First-principles data

Calculations on WNb [Cmmm] (on the lattice of WMo) with PBE yield an average DOS within approximately ±0.2 eV of the Fermi level of 0.550 states/eV per atom and a ⟨vF⟩ of 8.253 10⁵ m/s.

With r2SCAN, we obtain for CuPbF₆ [P1̄] (+2.25% shear strain between [001] and [100]) a calculated bandgap energy of 0.00 eV.

Calculations on MgZnO₂ [P3m1] (+1.5% biaxial strain in the (0001) plane, other dimensions held) with rigid-ion Morse (force field) (remark: without LO-TO splitting) yield a maximum zone-center phonon frequency (no LO-TO splitting) of 613 1/cm.

With PET-OMat-S+D3(BJ) (machine-learned potential), we obtain for HfZrSnS₆ [P3m1] a formation energy of -1.31 eV atom⁻¹.

Calculations on Ba₃RhTaO₇ [I4mm] with r2SCAN (remark: doubtful) yield an average DOS within approximately ±0.4 eV of the Fermi level of 0.129 states/eV per atom.

With rev-vdW-DF2, we obtain for 2H-molybdenum ditelluride (+3% biaxial strain in the (0001) plane) a calculated minimum direct band gap of 0.819 eV. Experiment gives unstrained MoTe2 (P63/mmc) a smallest direct gap of 1.03 eV (room-temperature photoluminescence).

Calculations on perovskite cesium cadmium fluoride with r2SCAN yield a volume of 18.1 Å3/atom.

Calculations on AgH₂N [I4̄] with PBEsol (remark: without LO-TO splitting) yield a maximum zone-center phonon frequency (no LO-TO splitting) of 3433 1/cm.